Calculations on CdMg$_3$Se$_4$ in #65 with r2SCAN meta-GGA yield a V/N of 21 Å3/atom.
Calculations on Pd$_2$HfLu in #6 with r2SCAN+SOC (remark: doubtful: it includes the strain energy of another functional's geometry) yield an alloy formation enthalpy from the Cmcm parent compounds LuPd and HfPd of 19.69 meV atom⁻¹.
Calculations on ZrSr$_6$Se$_8$ in #225 with DFT (PBEsol) yield a bulk modulus B$_0$ of 41 GPa.
Calculations on GaV$_2$C in #166 with DFT (PBEsol) yield a lowest optical-branch frequency at the BZ center (negative for an imaginary mode) of 130.9 cm⁻¹, a phonon-limited basal-plane resistivity at room temperature of 20.11 μΩ-cm, a phonon-limited resistivity along the c axis at room temperature of 20.24 μΩ-cm, a dimensionless electron–phonon coupling λ$_{el}$-ph of 0.329 and a conduction-electron mean free path at room temperature of 6.425 nm.
With HISS, we obtain for BiInNi$_2$Ti$_2$ in #122 a Debye temperature from elastic wave velocities of 360.5 K.
With DFT (PBEsol), we obtain for SnHgAg$_2$S$_2$Se$_2$ in #42 ((001) in-plane biaxial strain of -1.2%) (remark: without LO-TO splitting) a highest phonon wavenumber at q = 0 (without LO–TO splitting) of 310 cm⁻¹.
Calculations on PbTiBa$_2$O$_6$ in #225 with HSE06 hybrid DFT (remark: doubtful: it includes the strain energy of another functional's geometry) yield a heat of formation of -2.5 eV atom⁻¹.
Calculations on CuNiRuNb in #2 with N12 yield a V/N of 13 Å3/atom.
With r2SCAN meta-GGA, we obtain for CuVNb$_2$ in #40 a total magnetic moment per atom of 0.3 μB per atom.
With optB88-vdW, we obtain for Mn6AlGaN2 in Fm-3m a heat of formation of -0.4 eV atom⁻¹.
Calculations on InFrO$_2$ in #122 (uniaxial strain ε = -1% along [100]) with DFT (PBEsol) yield a lowest optical-branch frequency at the BZ center (negative for an imaginary mode) of 56.88 cm⁻¹, a direction-averaged optical dielectric constant of 4.208 and a zero-frequency electronic refractive index (directional average) of 2.051.
Calculations on CsScBiH in P3m1 with SG4 (remark: without LO-TO splitting) yield a highest phonon wavenumber at q = 0 (without LO–TO splitting) of 1333 cm⁻¹.
With SOGGA, we obtain for Ti6VMoC4 in R3m a calculated bandgap of 0.0 eV.
Calculations on Cu2InGaSe2Te2 in C2 (-3% biaxial strain in the (001) plane) with HSE06 hybrid DFT yield a V/N of 25 Å3/atom.
Calculations on SnZr in #123 with BEEF-vdW yield a V/N of 23 Å3/atom.
With DFT-LDA, we obtain for CaGeN in #129 (uniaxial strain ε = +3% along [001]) a density of electronic states g(E) within roughly 0.2 eV on either side of the Fermi level of 0.181 states/eV per atom.
Calculations on Ca2RhPdGa in Imm2 with r2SCAN+SOC yield a density of electronic states g(E) within roughly 0.2 eV on either side of the Fermi level of 0.416 states/eV per atom.
Calculations on GeO$_2$ (germanium dioxide) in #46 (uniaxial strain ε = -2% along [100]) with r2SCAN meta-GGA yield a strain energy of 1.043 meV atom⁻¹ and an applied uniaxial stress (σ > 0 for tension) of -0.806 GPa.
Calculations on BeCa$_3$N$_2$O in #123 with DFT (PBEsol) yield a bulk modulus B$_0$ of 98 GPa.
Calculations on In$_2$Pt$_4$YCa in #187 with DFT (PBEsol) (remark: without LO-TO splitting) yield a highest phonon wavenumber at q = 0 (without LO–TO splitting) of 222 cm⁻¹.
With r2SCAN meta-GGA, we obtain for hexagonal zinc telluride in #186 (uniaxial strain ε = +1.5% along [11-20]) a lattice parameter a of 4.311 Å, a lattice constant c of 7.079 Å, a ρ$_{calc}$ of 5.569 g/cm^3, an average nearest-neighbor distance of 2.647 Å, a shortest Zn–X distance (X in the first shell) of 2.647 Å and a largest Zn–ligand distance in the first coordination shell of 2.658 Å. In the lab, unstrained ZnTe (P63mc) shows a = 4.27, c = 6.99 Å (diffraction). In the lab, unstrained ZnTe (sphalerite type, F-43m) shows a density of 5.641 g/cm³ (298 K, X-ray diffraction).
With RS-DDH, we obtain for SnAg$_2$CaSe$_4$ in #82 a calculated direct band gap of 1.633 eV.
Calculations on AlCuIrHf in #44 with HSE06 hybrid DFT yield a calculated bandgap of 0.0 eV.
Calculations on Na3GaP2O8 in C2/m (on the lattice of Na3InP2O8) with r2SCAN meta-GGA yield an average nearest-neighbor distance of 1.741 Å and a mean bond length between the Ga site and its 6 nearest neighbours of 2.026 Å.
Calculations on Ir$_3$CoTi$_4$La$_2$ in #38 with PET-OMat-S (machine-learned potential) yield a heat of formation of -0.7 eV atom⁻¹.
With DFT (PBEsol), we obtain for SrCa3SiGeO8 in C2 a direction-averaged optical dielectric constant of 3.258 and a zero-frequency electronic refractive index (directional average) of 1.805.
With PET-OMAD-S (machine-learned potential), we obtain for InZnAsSe in #160 a second-order elastic constant C$_{44}$ of 22.15 GPa, an isotropic Poisson ratio (VRH) of 0.299, a longitudinal wave velocity of the polycrystalline aggregate of 4.092 km/s, a polycrystalline transverse sound velocity of 2.189 km/s and a Debye temperature from elastic wave velocities of 247.2 K.
With r2SCAN meta-GGA, we obtain for Al2B2NAs3 in Cm a mean bond length between the N site and its 2 nearest neighbours of 1.537 Å.
With PET-OMAD-S (machine-learned potential), we obtain for Cd$_4$SnSe$_5$ in #82 a bulk modulus B$_0$ of 48 GPa.
With SevenNet-0 (machine-learned potential), we obtain for Hg$_3$ZnTe$_4$ in #160 a heat of formation of -0.3 eV atom⁻¹.
With MACE-MPA-0 (machine-learned potential), we obtain for MoVZr$_2$ in #225 (remark: not the ground state) a V/N of 19 Å3/atom.
With HSE06 hybrid DFT, we obtain for TiSi2-type titanium digermanide (+2% biaxial strain parallel to (100), zero out-of-plane strain) (remark: without LO-TO splitting) a highest phonon wavenumber at q = 0 (without LO–TO splitting) of 285 cm⁻¹.